First-principles data

With PET-OMat-S (machine-learned potential), we obtain for a neutral tantalum monovacancy (site 1 of 4) in NbTa$_{4}$VC$_{6}$ (P3m1) (48-atom simulation cell, with respect to the elemental phases) an E$_{f}$ of 4.28 eV.

Calculations on a neutral P vacancy (4-fold site) in Y2MnNi4P3 (P-4m2) (40-atom cell) with PBEsol+DMFT yield a long-time d-shell moment in the paramagnet (maximum over sites) of 3.516 Bohr magnetons and a max. instantaneous d moment of 3.665 Bohr magnetons.

Calculations on Sb substituting for Te (next to 2 Cd and 2 Mg) in Mg3CdTe4 (P-4m2) (1 in 16) with SCAN+rVV10 (remark: doubtful) yield a total spin moment per cell of 0.334 Bohr magnetons and a maximum atom-resolved spin moment of 0.081 Bohr magnetons.

Calculations on VTi (P4/nmm) with PBEsol (remark: without LO-TO splitting) yield a highest Γ-point phonon frequency of 256 cm^-1.

Calculations on AgIBr$_{2}$ (C2/m) with r2SCAN (remark: doubtful) yield a hole effective mass (harmonic mean over directions) of 1.246 m0.

Calculations on Cl substituting for S (next to 2 Mo and 1 V) in a sheet of MoVS4 (1 in 24) with r2SCAN+SOC yield a DOS near E$_{F}$ (about ±0.4 eV) of 0.429 states/eV per atom.

With HSE06, we obtain for the (010) face of TlCs$_{2}$Sb (P2$_{1}$/m) (4.7 Å thick film) a theoretical electronic band gap of 1.68 eV.

With HSE06, we obtain for a neutral cadmium antisite on the chlorine site in CrCdTlCl$_{6}$ (P312) (27-atom simulation cell, with respect to the elemental phases) an E$_{f}$ of 2.40 eV.

Calculations on a two-dimensional crystal of Bi$_{2}$BaF$_{12}$ (P-1) (1 layer thick) with r2SCAN+D4 yield an E$_{vac}$ − E$_{CBM}$ of 7.33 eV.

Calculations on TiSn$_{2}$Se$_{6}$ (P-31m) with rev-vdW-DF2 yield an atomic volume of 25.0 Å^3/atom.

Calculations on a neutral Pb-on-Br antisite (site 2 of 3) in Pb2SnBr6 (R-3m) (36-atom cell, from the pure elements) with LDA yield an E$_{f}$ of 4.06 eV.

Calculations on Cu$_{3}$Ba$_{2}$O$_{5}$ (Cmmm) with PBEsol yield a theoretical electronic band gap of 0.00 eV.

Calculations on the (110) face of AgPdY$_{2}$ (P4/mmm) (5.0 Å thick film) with r2SCAN+rVV10 yield a work function Φ of 3.13 eV.

Calculations on a substitutional chlorine impurity at the sulfur site (site 1 of 2) in Zn$_{5}$HgS$_{4}$Te$_{2}$ (R3) (1 of 8 replaced) with r2SCAN yield a substitutional energy of 0.40 eV.

Calculations on the (100) face of Ag$_{2}$GeS$_{2}$Se (Cmc2$_{1}$) (11.8 Å thick film) with r2SCAN yield an ionization potential of 5.73 eV.

With mBEEF, we obtain for Al$_{4}$Ag$_{8}$Y (C2/m) a DOS near E$_{F}$ (about ±0.4 eV) of 0.327 states/eV per atom.

Calculations on IrAsTe (P2$_{1}$/c) with HISS+SOC yield a theoretical E$_{g}$ (direct) of 1.502 eV.

Calculations on the (110) face of Bi$_{3}$NaO$_{4}$Br$_{2}$ (Amm2) (5.9 Å thick film) with PET-OMat-S+D3(BJ) (machine-learned potential) yield a specific surface energy of 0.77 J/m².

Calculations on In substituting for Ge (12-fold site) in V10Ge7 (P-31m) (1 in 14) with r2SCAN yield a lattice constant a of 7.397 Å, a lattice parameter c of 5.039 Å, a mean distance between the dopant and its 12 nearest neighbours of 2.787 Å and an atomic volume change ΔΩ/Ω$_{0}$ of 1.540 %.

Calculations on Sr$_{3}$GeO (Pnma) with r2SCAN+D3(BJ)-ATM yield an atomic volume of 25.5 Å^3/atom. In the lab, it shows a volume of 25.73 Å³/atom (diffraction).

Calculations on TaW3S2Se6 (P-6m2) with HSE06+D3(BJ) yield a DOS near E$_{F}$ (about ±0.4 eV) of 0.143 states/eV per atom.

With PBEsol, we obtain for the (110) face of Al$_{2}$CuPt$_{3}$ (P4/mmm) (8.0 Å thick film) a work function Φ of 5.00 eV.

With PBEsol, we obtain for Ni$_{4}$Pd (C2/m) an atomic volume of 11.3 Å^3/atom.

With r2SCAN, we obtain for the (100) face of Pt$_{8}$Mo (I4/mmm) (8.3 Å thick film) a specific surface energy of 2.06 J/m².